Simulation summary

r²SCAN gives BaAg₂Sn₂ in I4/mmm, #139 a bulk modulus of 54 GPa. r²SCAN gives B20 manganese monosilicide in P2₁3, #198 a bulk modulus of 189 GPa. In the lab, MnSi (P213) shows a bulk modulus of 164 GPa. r2SCAN+rVV10 gives Ba₂PBr in R-3m, #166 a bulk modulus of 31 GPa.